Simulation summary

- Cu3Co4Ni5 in Pmm2, at 15 GPa: r2SCAN meta-GGA average volume per atom 10 Å³ per atom
- GaS<sub>3</sub>Sb<sub>3</sub>Te<sub>3</sub> in Pm, uniaxial strain ε = -0.5% along [010]: rev-vdW-DF2 average volume per atom 27 Å³ per atom
- FeV<sub>15</sub> in Cmmm: r2SCAN meta-GGA average volume per atom 13 Å³ per atom
- In4SiO8 in C2/m, at 12 GPa: PET-OMAD-S (machine-learned potential) average volume per atom 12 Å³ per atom
- MoWIr4Si2 in P4/mmm: r2SCAN meta-GGA average volume per atom 14 Å³ per atom
- HfMn2As2 in I4/mmm, -1% biaxial strain in the (110) plane: HSE06 hybrid DFT average volume per atom 14 Å³ per atom
- As<sub>2</sub>GaIn<sub>3</sub>Sb<sub>2</sub> in Pmm2, -1.5% biaxial strain parallel to (001): GAM average volume per atom 32 Å³ per atom
- Ag<sub>2</sub>Pd<sub>4</sub>Zn<sub>3</sub> in Immm: r2SCAN meta-GGA average volume per atom 15 Å³ per atom
- Ge<sub>3</sub>P<sub>4</sub>Sn in R-3m: rev-vdW-DF2 average volume per atom 23 Å³ per atom
- Ge<sub>2</sub>HgS<sub>2</sub>Te in P-3m1, under an applied pressure of 4.5 GPa: AM05 average volume per atom 21 Å³ per atom
- AlB<sub>2</sub>Fe<sub>2</sub> MAB phase, uniaxial strain ε = +2.4% along [100]: DFT (PBEsol) average volume per atom 9 Å³ per atom; vs measured: unstrained AlB2Fe2 (Cmmm): volume 9.28 Å³/atom (diffraction)
- AlNa<sub>2</sub>ScTe<sub>4</sub> in P2/m: mBEEF average volume per atom 28 Å³ per atom
- NiP in Cmcm: SevenNet-0 (machine-learned potential) average volume per atom 13 Å³ per atom; vs measured: NiP (Pbca): volume 12.72 Å³/atom (diffraction)
- Br<sub>7</sub>STa<sub>3</sub> in Cm: SevenNet-l3i5+D3(BJ) (machine-learned potential) average volume per atom 25 Å³ per atom
- CdGeK<sub>2</sub>SSe<sub>3</sub> in Cmc2<sub>1</sub>: DFT (PBEsol) average volume per atom 26 Å³ per atom
- Mn13Fe3 in Amm2, -2.4% biaxial strain in the (100) plane: r2SCAN meta-GGA (remark: doubtful: it relaxed to a cell whose proportions differ from the given one's by over 8%) average volume per atom 14 Å³ per atom
- C<sub>14</sub>H<sub>18</sub>Cu<sub>2</sub>Cl<sub>4</sub>N<sub>2</sub> in C2/m: rVV10 average volume per atom 11 Å³ per atom
- cubic O<sub>3</sub>SrTi, +1.2% biaxial strain parallel to (111): optB88-vdW average volume per atom 12 Å³ per atom; vs measured: unstrained O3SrTi (Pm-3m): volume 11.91 Å³/atom (diffraction)
- BaCuZn2 in R-3m: rSCAN average volume per atom 24 Å³ per atom
- CuIn<sub>5</sub>Pd<sub>4</sub> in P3m1, +1% biaxial strain parallel to (0001): r2SCAN meta-GGA average volume per atom 19 Å³ per atom
- TiNb2TaSi4 in Pmm2: r2SCAN meta-GGA (remark: doubtful: it relaxed to a cell whose proportions differ from the given one's by over 8%) average volume per atom 15 Å³ per atom
- HfPt<sub>2</sub>S<sub>8</sub>Sn in C2/m, C2/m chemical order, 33% hetero-pairs: r2SCAN meta-GGA average volume per atom 22 Å³ per atom
- Pt5CuP in P4/mmm: DFT-LDA average volume per atom 14 Å³ per atom
- AlMnNb in P6<sub>3</sub>/mmc, spin-unpolarized: r2SCAN meta-GGA average volume per atom 14 Å³ per atom
- Y5NiSe4 in I4/m: HISS average volume per atom 24 Å³ per atom
- HgPbS<sub>3</sub>Sn in P3m1: MS0 average volume per atom 24 Å³ per atom
- Co<sub>4</sub>GePtSi<sub>4</sub>V<sub>2</sub> in I4mm: DFT (PBEsol) average volume per atom 12 Å³ per atom
- Mn3CdGe2 in P6/mmm: r2SCAN meta-GGA (remark: doubtful) average volume per atom 17 Å³ per atom
- MoSSe<sub>3</sub>W in Pm, uniaxial strain ε = -0.8% along [010]: rev-vdW-DF2 average volume per atom 20 Å³ per atom
- CuGaOTe in P4/nmm: SevenNet-l3i5 (machine-learned potential) average volume per atom 16 Å³ per atom
- GeSe<sub>3</sub>Sn<sub>2</sub> in C2/c: PET-MAD-S 1.6 (machine-learned potential) average volume per atom 26 Å³ per atom
- Co<sub>6</sub>FeGa<sub>3</sub> in P2<sub>1</sub>/m, uniaxial strain ε = -3% along [100]: MACE-MPA-0 (machine-learned potential) average volume per atom 12 Å³ per atom